Calculated properties

Q: What does DFT-r2SCAN give for CdNi₂Ga (space group P4/mmm)?
A: The cell volume per atom is 13.3 A^3/atom.

Task: estimate the DFT (LDA) result for Ti₂TaSi₂ (space group P4/mbm).
Answer: cell volume per atom 14.6 A^3/atom

Q: What does HSE06+D3 give for NbS₂IBr (space group P1̄)?
A: The cell volume per atom is 26.9 A^3/atom.

Task: estimate the SCAN result for IrAl₃ (space group Pm3̄n).
Answer: cell volume per atom 14.1 A^3/atom

Task: estimate the mBEEF result for Ba2BeN2 (space group I4/mmm) (-0.75% uniaxial strain along [100]).
Answer: cell volume per atom 20.4 A^3/atom

Q: What does DFT-r2SCAN give for Al₄P₃As (space group Amm2)?
A: The cell volume per atom is 21.1 A^3/atom.

Q: What does DFT-PBEsol give for KRb3Pd2H4 (space group Amm2) (-2.4% uniaxial strain along [010])?
A: The cell volume per atom is 21.8 A^3/atom.

Q: What does DFT-HSE06 give for MnFe2Hf3Sb6 (space group P-31m)?
A: The cell volume per atom is 20.8 A^3/atom.

Q: What does DFT (LDA) give for ScCl₂Br (space group C2/m)?
A: The cell volume per atom is 25.1 A^3/atom.

Task: estimate the PET-OMat-S (machine-learned potential) result for SrCaZnGa (space group Amm2) (remark: doubtful: it relaxed to a cell whose proportions differ from the given one's by over 8%).
Answer: cell volume per atom 29.3 A^3/atom

Task: estimate the DFT-HSE06 result for Mg₂ZrCu (space group I4/mmm).
Answer: cell volume per atom 19.2 A^3/atom

Task: estimate the r2SCAN+SOC result for Hf₂NbAlC₄ (space group Pmmm).
Answer: cell volume per atom 11.6 A^3/atom

Task: estimate the DFT-HSE06 result for In₄GaP₄Sb (space group Imm2) (P = 1.5 GPa).
Answer: cell volume per atom 25.7 A^3/atom

Task: estimate the rev-vdW-DF2 result for GaSeH (space group P1).
Answer: cell volume per atom 21.7 A^3/atom

Task: estimate the DFT (LDA) result for rocksalt PbS.
Answer: cell volume per atom 25.1 A^3/atom
In the lab, it shows a volume of 25.91 Å³/atom (150 K, diffraction).

Q: What does DFT-PBEsol give for CaYS₂ (space group P4/mmm)?
A: The cell volume per atom is 21.0 A^3/atom.

Q: What does PET-OMAD-S+D3(BJ) (machine-learned potential) give for 6H-CdI2 (space group P3m1)?
A: The cell volume per atom is 32.3 A^3/atom.
When CdI2 (R-3m) is measured, the volume is 35.47 Å³/atom (diffraction).

Task: estimate the SevenNet-l3i5 (machine-learned potential) result for HfMoGe (space group Pnma) (+0.5% [010] uniaxial strain).
Answer: cell volume per atom 17.3 A^3/atom

Q: What does DFT-r2SCAN give for CdHfO₃ (space group R3̄) (under biaxial strain of +1.6% in the (101̄0) plane)?
A: The cell volume per atom is 13.4 A^3/atom.

Q: What does HSE12s give for Al₂Ir (space group Pmmm)?
A: The cell volume per atom is 14.0 A^3/atom.

Q: What does r2SCAN+rVV10 give for ZrSeTe (space group C2/m)?
A: The cell volume per atom is 28.6 A^3/atom.

Task: estimate the DFT-r2SCAN result for ScAgZnAl (space group F4̄3m) (under biaxial strain of +2% in the (001) plane).
Answer: cell volume per atom 17.1 A^3/atom

Q: What does DFT-PBEsol give for RbBiS₂ (space group R3̄m)?
A: The cell volume per atom is 28.0 A^3/atom.

Task: estimate the DFT-PBEsol result for Rh2PtInB (space group P4/mmm).
Answer: cell volume per atom 14.0 A^3/atom